MnZn4Zr (F-43m, No. 216) by DFT-PBEsol -> V/N 14.2 Å3/atom
YCuOSe (P4/nmm), at 5 GPa by DFT-HSE06 (remark: without LO-TO splitting) -> highest-frequency Γ mode without LO–TO splitting 551 cm-1
wurtzite TeZn, (11-20)-plane biaxial strain: +1% by bond-order (force field) -> V/N 27.7 Å3/atom; vs observed: unstrained TeZn (P63mc): volume = 27.59 Å³/atom (diffraction)
2H graphite (C), uniaxially strained by -1% along [1-100] by DFT (LDA) -> strain energy per atom 2.885 meV atom⁻¹, σ_uniaxial (tensile > 0) -10.84 GPa
Al2Ti (Cmmm, No. 65), shear strain of +6.75% between the [100] and [001] directions by EAM (force field) (remark: without LO-TO splitting) -> highest-frequency Γ mode without LO–TO splitting 432 cm-1
Sr2Cu2SiGe (P-6m2) by DFT-r2SCAN -> bulk modulus B 61 GPa
As2SiSr (I-42d, No. 122) by PET-OMat-S (machine-learned potential) -> stiffness matrix element C44 16.88 GPa, Hill-averaged Poisson ratio 0.329, polycrystalline longitudinal sound velocity 3.920 km/s, transverse elastic wave velocity in the polycrystal 1.979 km/s, ΘD (elastic) 223.1 K
ZrSnTe4 (P2/m) by rVV10 (remark: without LO-TO splitting) -> highest-frequency Γ mode without LO–TO splitting 184 cm-1
In6PSb5 (C222, No. 21), under 2 GPa by PET-OMat-S (machine-learned potential) (remark: without LO-TO splitting) -> highest-frequency Γ mode without LO–TO splitting 287 cm-1
Nb3Te2 (I4/mmm, No. 139), (001)-plane biaxial strain: +2% by MN15-L -> electronic DOS in a window of about ±0.2 eV centered on the Fermi energy 0.513 states/eV per atom
antifluorite Li2Te, (001) plane strained biaxially by -1.5%, remaining dimensions unchanged by DFT-HSE06 -> calculated electronic band gap 3.10 eV
CaCdI2O2Pb (Cm, No. 8) by DFT-PBEsol -> V/N 24.0 Å3/atom
WNb5C6 (P-6m2) by DFT-PBEsol -> V/N 11.1 Å3/atom
Co4Al3Ge (P4/mmm) by DFT (LDA) -> calculated electronic band gap 0.00 eV
C2Hf3N (I4/mmm, No. 139) by DFT-PBEsol -> softest optical mode frequency at q = 0 (negative if unstable) 135.9 cm-1, ab-plane electron-phonon resistivity at room temperature 12.18 μΩ cm, c-axis resistivity due to electron-phonon scattering at room temperature 12.19 μΩ cm, electron-phonon mass enhancement parameter λ 0.365, mean free path le of conduction electrons at room temperature 11.79 nm
In2Rh3Sc2 (R-3m, No. 166) by DFT-PBEsol (remark: without LO-TO splitting) -> highest-frequency Γ mode without LO–TO splitting 236 cm-1
C2Hf3N2Zr (Cmmm, No. 65) by DFT-r2SCAN -> intrinsic resistivity at 300 K 13.7 μΩ cm
CdS4TeZn4 (R3m, No. 160) by PET-MAD-S 1.6 (machine-learned potential) -> Hill-averaged shear modulus GH 26.86 GPa, Young's modulus (Voigt–Reuss–Hill average) 70.67 GPa, stiffness matrix element C11 99.83 GPa, stiffness matrix element C12 47.08 GPa, stiffness matrix element C13 39.63 GPa, stiffness matrix element C33 122.8 GPa
PbSSeSn (P2/m, No. 10), under uniaxial strain of -1.5% in the [100] direction, other dimensions fixed by DFT-HSE06 -> calculated electronic band gap 0.00 eV
CoCuPt (Imm2, No. 44) by DFT-HSE06 (remark: without LO-TO splitting) -> highest-frequency Γ mode without LO–TO splitting 225 cm-1
S3TeZn4 (R3m, No. 160), uniaxially strained by -1.5% along [0001] by DFT-r2SCAN -> calculated Eg (direct) 0.812 eV
infinite-layer CaFeO2 (P4/mmm, No. 123) by MACE-MPA-0 (machine-learned potential) (remark: without LO-TO splitting) -> highest-frequency Γ mode without LO–TO splitting 436 cm-1
TiVW (I4mm, No. 107) by RPA@r²SCAN -> formation energy per atom 0.05 eV/atom
Br2Sn (C2/m, No. 12), in the unit cell of SnCl2 by rVV10 -> softest optical mode frequency at q = 0 (negative if unstable) 38.26 cm-1
CaPtO3 (Cmcm) by DFT-PBEsol -> V/N 11.3 Å3/atom; vs observed: volume = 11.40 Å³/atom (diffraction)
HfAuCu4 (F-43m), at 8 GPa by WC -> electronic DOS in a window of about ±0.2 eV centered on the Fermi energy 0.523 states/eV per atom
Au2CaIn2Mg (P-3m1, No. 164) by PET-MAD-S 1.6 (machine-learned potential) -> softest optical mode frequency at q = 0 (negative if unstable) 42.98 cm-1
Ruddlesden-Popper Ba2SnO4 (I4/mmm), +1.5% shear strain between [001] and [100] by DFT-r2SCAN (remark: without LO-TO splitting) -> highest-frequency Γ mode without LO–TO splitting 605 cm-1
33R-SiC (R3m), +0.5% biaxial strain in the (11-20) plane by DFT-r2SCAN -> calculated electronic band gap 2.30 eV; vs observed: unstrained SiC (33R, R3m): band gap = 3.0 eV
Hg6SSe4Te (Cm, No. 8) by DFT-r2SCAN -> formation energy per atom -0.23 eV/atom
BaCu2S2 (P-3m1, No. 164) by DFT-PBEsol -> formation energy per atom -0.94 eV/atom
BaBr2F2Sr (P4mm, No. 99) by DD-r²SCANH -> calculated Eg (direct) 7.542 eV